crystal & symmetry & case & method & remark & result & expt. \\
\hline
WRh$_8$ & I4/mmm & - & rev-vdW-DF2 & - & density of states within about 0.2 eV of the Fermi level 0.956 states/eV per atom & - \\
zinc-blende BePo & F-43m & (110) surface, 10.3 Å film & PET-MAD-S 1.6 (machine-learned potential) & - & surface energy 0.41 J/m2 & - \\
NaBaGaF$_6$ & P312 & Ag-on-Na substitution (Ag$_{\mathrm{Na}}$), substitution level 1/6 & hybrid DFT (HSE06) & - & lattice constant a 5.633 Å; lattice constant c 5.366 Å; mean distance from the doped site to its 6 nearest neighbours 2.421 Å; change in volume per atom 1.068 % & - \\
1T-TaS2 & P-3m1 & Y substituting for Ta, 1 in 9 & hybrid DFT (HSE06) & - & density of states within about 0.4 eV of the Fermi level 0.359 states/eV per atom & - \\
Mn$_2$FeAl & F$\bar{4}$3m & neutral antisite Mn on the Fe sublattice (Mn$_{\mathrm{Fe}}$), simulation box of 32 atoms & BEEF-vdW & doubtful: a reported test of magnetic order or of stability may not show what is said of it & net spin moment of the cell 55.06 μB; largest spin moment on one atom 2.990 μB & - \\
Ba$_3$Fe$_2$BiO$_9$ & P$\bar{3}$m1 & neutral antisite Bi on the Fe sublattice (Bi$_{\mathrm{Fe}}$), 30-atom cell, chemical potentials of the pure elements & hybrid DFT (HSE06) & doubtful: it includes the strain energy of another functional's geometry & formation energy 1.56 eV & - \\
Mg5Zn3O8 & P3m1 & - & OFR2 & - & theoretical widest gap near the Fermi level 1.867 eV; theoretical gap between filled and empty levels 1.867 eV & - \\
zirconium(IV) nitride & R$\bar{3}$m & - & hybrid DFT (HSE06) & - & theoretical smallest direct gap 2.125 eV & Zr3N4 (cubic Th3P4 type, I-43d): band gap = 1.6 eV (direct; spectroscopy combined with theory, soft X-ray spectroscopy) \\
CsCl-type ScIr(110) surface & - & t$_{film}$ = 9.0 Å & DFT-LDA & doubtful: it includes the strain energy of another functional's geometry & surface energy 2.30 J/m2 & - \\
RuZnO$_4$(001) surface & P2/c & t$_{film}$ = 7.5 Å & optPBE-vdW & - & ionization energy 6.42 eV & - \\
V$_2$CGe & R3m & neutral C-site vacancy (v$_{\mathrm{C}}$), 28-atom cell, chemical potentials of the pure elements & MACE-MPA-0 (machine-learned potential) & - & formation energy 2.02 eV & - \\
Y$_2$RuNi(110) surface & Fm$\bar{3}$m & t$_{film}$ = 7.1 Å & hybrid DFT (HSE06) & doubtful: it includes the strain energy of another functional's geometry & surface energy 1.46 J/m2 & - \\
CuBiO$_3$(001) surface & P2$_1$/c & t$_{film}$ = 16.7 Å & vdW-DF3-opt1 & doubtful: it includes the strain energy of another functional's geometry & surface energy 0.50 J/m2 & - \\
Au$_{12}$Ge & Im$\bar{3}$ & - & PET-OMat-S (machine-learned potential) & without LO-TO splitting & highest zone-center phonon frequency 129 cm-1 & - \\
Fe$_2$Co$_3$Ge(10$\bar{1}$0) surface & P$\bar{3}$m1 & t$_{film}$ = 13.8 Å & hybrid DFT (HSE06) & - & work function 3.94 eV & - \\
Zr$_5$TaZn$_4$(110) surface & P4/mmm & t$_{film}$ = 7.1 Å & DFT (r2SCAN) & - & mean distance to the nearest neighbour 2.831 Å; distance between the film's outermost nuclei 4.960 Å; shortest distance between two atoms 2.766 Å & - \\
orthorhombic perovskite scandium aluminate & - & - & r2SCAN+D3(BJ) & - & volume 9.2 Å³/atom & volume = 9.30 Å³/atom (293 K, diffraction) \\
Zr$_5$GaSn$_3$ & P6$_3$/mcm & - & DFT-LDA & - & density of states within about 0.4 eV of the Fermi level 0.650 states/eV per atom & - \\
HfSn2S2Se4 & P3m1 & Cl substituting for S (next to 3 Hf), 1 in 8 & r2SCAN+D3(BJ) & - & lattice constant a 3.751 Å; lattice constant c 18.41 Å; mean distance from the doped site to its 3 nearest neighbours 2.688 Å; change in volume per atom -0.220 % & - \\
Sc6C2Bi3 & I4/mmm & (101) surface, 13.0 Å film & BEEF-vdW & - & theoretical band gap 0.00 eV & - \\
Eu$_2$PBr(10$\bar{1}$0) surface & R$\bar{3}$m & t$_{film}$ = 4.9 Å & DFT (PBEsol) & - & mean distance to the nearest neighbour 2.850 Å; distance between the film's outermost nuclei 6.345 Å; shortest distance between two atoms 2.732 Å & - \\
4Hb-tantalum diselenide & - & Ge-on-Se substitution (Ge$_{\mathrm{Se}}$) (site 1 of 2), substitution level 1/24 & rVV10 & - & density of states within about 0.4 eV of the Fermi level 0.575 states/eV per atom & - \\
W$_2$MoCrN$_4$(11$\bar{2}$0) surface & P$\bar{6}$m2 & t$_{film}$ = 4.2 Å & DFT (r2SCAN) & - & work function 4.10 eV & - \\
FeB-type TiSi & Pnma & - & DFT (r2SCAN) & - & volume 14.7 Å³/atom & - \\
MnRuNiAl & F$\bar{4}$3m & - & DFT-LDA & - & net magnetic moment 0.98 μB/atom & - \\
Ta$_3$Cr & P4/mmm & - & hybrid DFT (HSE06) & doubtful: it includes the strain energy of another functional's geometry & formation energy 0.23 eV/atom & - \\
YTi$_2$Ni$_9$ & R$\bar{3}$m & - & HISS & - & volume 12.5 Å³/atom & - \\
SrSnF6 & Fm-3m & (001) surface, 17.5 Å film & DFT-LDA & - & theoretical smallest direct gap 4.976 eV & - \\
InSbTe$_2$ & R3m & - & hybrid DFT (HSE06) & - & theoretical band gap 0.00 eV & - \\
Sr$_2$NiCu(10$\bar{1}$0) surface & P6$_3$/mmc & t$_{film}$ = 7.2 Å & r2SCAN+rVV10 & - & work function 2.93 eV & - \\
Cu$_4$Sn$_3$Bi & Pmm2 & Cd-on-Bi substitution (Cd$_{\mathrm{Bi}}$), substitution level 1/4 & hybrid DFT (HSE06) & - & substitution energy -0.13 eV & - \\
Ti5Fe4Ga & P4/mmm & (101) surface, 5.7 Å film & SevenNet-0 (machine-learned potential) & - & surface energy 2.15 J/m2 & - \\